Calculated properties

1. Sc3VO7 (C2221): r2SCAN meta-GGA gap slope with pressure -3.7 meV/GPa, calculated gap slope with log volume 0.63 eV, calculated least direct gap slope with log volume -1.67 eV, hydrostatic bulk modulus 172 GPa
2. gallium tantalate (Pna21): r2SCAN meta-GGA gap slope with pressure 13.3 meV/GPa, calculated gap slope with log volume -2.85 eV, calculated least direct gap slope with log volume -3.02 eV, hydrostatic bulk modulus 214 GPa
3. gadolinium aluminate (R-3c): r2SCAN meta-GGA gap slope with pressure 13.2 meV/GPa, calculated gap slope with log volume -2.77 eV, calculated least direct gap slope with log volume -3.01 eV, log moment slope with log volume 0.02, hydrostatic bulk modulus 210 GPa; vs expt.: GdAlO3 (orthorhombic perovskite, Pnma): bulk modulus 191 GPa (single crystal, single-crystal XRD)
4. BaPdF5 (C2/c): r2SCAN meta-GGA gap slope with pressure -19.0 meV/GPa, calculated gap slope with log volume 0.70 eV, calculated least direct gap slope with log volume 0.35 eV, log moment slope with log volume 0.31, hydrostatic bulk modulus 36.8 GPa
5. Ba2TmCu3O6 (P4/mmm): r2SCAN meta-GGA (remark: 4f levels left out; 4f moments left out) gap slope with pressure 53.7 meV/GPa, calculated gap slope with log volume -5.16 eV, calculated least direct gap slope with log volume -6.60 eV, log moment slope with log volume 0.03, hydrostatic bulk modulus 96.0 GPa
6. cubic yttrium oxide: r2SCAN meta-GGA gap slope with pressure 27.0 meV/GPa, calculated gap slope with log volume -4.03 eV, calculated least direct gap slope with log volume -4.26 eV, hydrostatic bulk modulus 149 GPa; vs expt.: bulk modulus 143 GPa
7. NH4Zn(NH3)PO4 (P21/c): r2SCAN+rVV10 gap slope with pressure 113 meV/GPa, calculated gap slope with log volume -4.03 eV, calculated least direct gap slope with log volume -3.81 eV, hydrostatic bulk modulus 35.8 GPa
8. C7H7ClCoN2O4 (C2/c): r2SCAN+rVV10 gap slope with pressure -3.3 meV/GPa, calculated gap slope with log volume 0.08 eV, calculated least direct gap slope with log volume 0.02 eV, log moment slope with log volume -0.01, hydrostatic bulk modulus 23.3 GPa
9. Na3SrB5O10 (P-1): r2SCAN meta-GGA gap slope with pressure 78.6 meV/GPa, calculated gap slope with log volume -4.10 eV, calculated least direct gap slope with log volume -4.47 eV, hydrostatic bulk modulus 52.2 GPa
10. Mn7CrO16 (P2/m): r2SCAN+U gap slope with pressure -6.0 meV/GPa, calculated gap slope with log volume 0.68 eV, log moment slope with log volume 0.59, hydrostatic bulk modulus 112 GPa
11. InHfSbO6 (P-31c): r2SCAN meta-GGA gap slope with pressure 50.5 meV/GPa, calculated gap slope with log volume -8.17 eV, calculated least direct gap slope with log volume -7.42 eV, hydrostatic bulk modulus 162 GPa
12. Cr4OF11 (P1): r2SCAN+U gap slope with pressure 0.2 meV/GPa, calculated gap slope with log volume -0.01 eV, log moment slope with log volume 0.05, hydrostatic bulk modulus 45.6 GPa
13. Sm3SbO7 (Cmcm): r2SCAN meta-GGA (remark: 4f levels left out) gap slope with pressure 31.1 meV/GPa, calculated gap slope with log volume -5.11 eV, calculated least direct gap slope with log volume -5.36 eV, hydrostatic bulk modulus 164 GPa
14. EuH2 (Pnma): r2SCAN meta-GGA gap slope with pressure -15.2 meV/GPa, calculated gap slope with log volume 0.68 eV, calculated least direct gap slope with log volume 0.63 eV, log moment slope with log volume 0.00, hydrostatic bulk modulus 44.8 GPa; vs expt.: bulk modulus 39.9 GPa (powder, compression in helium)
15. SrLaZnRuO6 (Pc): r2SCAN meta-GGA gap slope with pressure -1.6 meV/GPa, calculated gap slope with log volume 0.25 eV, calculated least direct gap slope with log volume 0.22 eV, log moment slope with log volume 0.13, hydrostatic bulk modulus 155 GPa
16. SrLa2Ta2N6 (I4/mmm): r2SCAN meta-GGA gap slope with pressure -3.4 meV/GPa, calculated gap slope with log volume 0.47 eV, calculated least direct gap slope with log volume 0.52 eV, hydrostatic bulk modulus 138 GPa
17. Ag2PdGaF6 (P-1): r2SCAN meta-GGA gap slope with pressure 4.4 meV/GPa, calculated gap slope with log volume -0.29 eV, calculated least direct gap slope with log volume -0.66 eV, log moment slope with log volume 0.06, hydrostatic bulk modulus 66.1 GPa
18. MnW(PO4)2 (P21/m): r2SCAN+U gap slope with pressure -5.9 meV/GPa, calculated gap slope with log volume 0.30 eV, calculated least direct gap slope with log volume 0.05 eV, log moment slope with log volume 0.04, hydrostatic bulk modulus 50.4 GPa
19. NiV3(PO4)6 (P1): r2SCAN+U gap slope with pressure 44.5 meV/GPa, calculated gap slope with log volume -2.81 eV, calculated least direct gap slope with log volume -2.77 eV, log moment slope with log volume 2.15, hydrostatic bulk modulus 63.0 GPa
20. CsRbSiTe3 (C2/m): r2SCAN+rVV10 gap slope with pressure -40.1 meV/GPa, calculated gap slope with log volume 0.49 eV, calculated least direct gap slope with log volume 0.23 eV, hydrostatic bulk modulus 12.3 GPa
21. rock-salt neodymium nitride: r2SCAN meta-GGA (remark: 4f levels left out) gap slope with pressure -13.1 meV/GPa, calculated gap slope with log volume 1.94 eV, calculated least direct gap slope with log volume 3.14 eV, hydrostatic bulk modulus 148 GPa; vs expt.: bulk modulus 146 GPa (high-pressure powder X-ray diffraction)
22. Mg2ZnMnO4 (I-42m): r2SCAN+U gap slope with pressure 8.9 meV/GPa, calculated gap slope with log volume -1.16 eV, calculated least direct gap slope with log volume -1.16 eV, log moment slope with log volume 0.03, hydrostatic bulk modulus 130 GPa
23. Fe2BP3O12 (P63/m): r2SCAN+U gap slope with pressure 16.6 meV/GPa, calculated gap slope with log volume -1.22 eV, calculated least direct gap slope with log volume -1.27 eV, log moment slope with log volume 0.02, hydrostatic bulk modulus 73.1 GPa
24. ordered In0.5Ga0.5N (Pmc21): r2SCAN meta-GGA gap slope with pressure 26.2 meV/GPa, calculated gap slope with log volume -4.31 eV, calculated least direct gap slope with log volume -4.31 eV, hydrostatic bulk modulus 165 GPa
25. C8H12N2O4S2Zn (P21): r2SCAN+rVV10 gap slope with pressure -58.1 meV/GPa, calculated gap slope with log volume 1.07 eV, calculated least direct gap slope with log volume 1.19 eV, hydrostatic bulk modulus 18.5 GPa
26. magnesium scandium sulfide thiospinel: r2SCAN meta-GGA gap slope with pressure -15.6 meV/GPa, calculated gap slope with log volume 1.18 eV, calculated least direct gap slope with log volume 1.18 eV, hydrostatic bulk modulus 75.7 GPa
27. BaCdAsF (P4/nmm): r2SCAN meta-GGA gap slope with pressure -2.9 meV/GPa, calculated gap slope with log volume 0.14 eV, calculated least direct gap slope with log volume 0.14 eV, hydrostatic bulk modulus 48.5 GPa
28. ordered GeSe0.875S0.125 (P-1): r2SCAN+rVV10 gap slope with pressure -61.7 meV/GPa, calculated gap slope with log volume 1.59 eV, hydrostatic bulk modulus 25.8 GPa
29. AgCoF4 (Cmmm): r2SCAN+U gap slope with pressure -79.3 meV/GPa, calculated gap slope with log volume 5.39 eV, calculated least direct gap slope with log volume 5.34 eV, log moment slope with log volume 0.08, hydrostatic bulk modulus 68.0 GPa
30. C4H7LiO2 (P21/c): r2SCAN+rVV10 gap slope with pressure 25.7 meV/GPa, calculated gap slope with log volume -0.32 eV, calculated least direct gap slope with log volume -0.34 eV, hydrostatic bulk modulus 12.5 GPa
31. K2Ni3S4 (Fddd): r2SCAN meta-GGA gap slope with pressure -6.6 meV/GPa, calculated gap slope with log volume 0.17 eV, calculated least direct gap slope with log volume 0.13 eV, hydrostatic bulk modulus 26.1 GPa
32. NaBaSbS3 (P21/c): r2SCAN+rVV10 gap slope with pressure -29.0 meV/GPa, calculated gap slope with log volume 0.99 eV, calculated least direct gap slope with log volume 0.99 eV, hydrostatic bulk modulus 34.0 GPa